PBEsol predicts that the (111) surface of L12 Ni3Fe (space group Pm-3m) (6.0 Å film) has a vacuum work function of 5.16 eV. PBE gives the (100) NiPdGe<sub>2</sub> surface (space group Pmn2<sub>1</sub>) (3.6 Å film) a vacuum work function of 4.80 eV. PBE predicts that the (11-20) anti-CdCl2-type diyttrium carbide surface (3.6 Å film) has a vacuum work function of 2.66 eV. As measured, Y2C (R-3m) has a work function of 2.9 eV (polycrystal, photoelectron spectroscopy). PBEsol gives the (100) ordered Pd<sub>2</sub>Ge<sub>0.5</sub>Si<sub>0.5</sub> surface (space group C2/m) (6.6 Å film) a vacuum work function of 4.45 eV. LDA gives Sb substituting for Pt in a sheet of PtSe2 (1 in 12) (remark: doubtful: a missing or small moment may come from starting with too little spin, or none) a vacuum work function of 4.80 eV. r2SCAN gives the (001) NiPdGe surface (space group P4/nmm) (6.2 Å film) a vacuum work function of 4.44 eV. LDA predicts that the (10-10) Hg<sub>2</sub>Na surface (space group P6/mmm) (13.5 Å film) has a vacuum work function of 4.15 eV. r2SCAN gives the (110) surface of CsCl-type SiCo (space group Pm-3m) (17.7 Å film) (remark: doubtful) a vacuum work function of 4.83 eV. Experiment gives SiCo (P213) a work function of 4.87 eV (polycrystal). PBE predicts that an atomically thin sheet of NbSe<sub>2</sub> (niobium diselenide) (under +2.4% of biaxial strain in its plane) has a vacuum work function of 5.60 eV. rSCAN predicts that a (110)-oriented film of WGeSi (about 12 Å thick, with Pt for the outermost Ge) has a vacuum work function of 5.05 eV. PBE gives the (100) Al<sub>2</sub>NiCo surface (space group P2<sub>1</sub>) (9.1 Å film) a vacuum work function of 4.53 eV. PBE predicts that the (10-10) surface of W2Mo (space group P-3m1) (7.7 Å film) has a vacuum work function of 4.37 eV. LDA gives the (010) NiCoGeSi surface (space group Pmn2<sub>1</sub>) (10.6 Å film) a vacuum work function of 4.72 eV. LDA predicts that the (100) surface plane of MnP (manganese phosphide) (space group Pnma) (7.7 Å film) has a vacuum work function of 4.88 eV. rev-vdW-DF2 gives a sheet of NbWMo2S8 (space group Cm) (2 layers) a vacuum work function of 5.94 eV. PBEsol gives a (001)-oriented film of SnSrP (about 9 Å thick (on the ordered crystal's own axes)) a vacuum work function of 4.60 eV.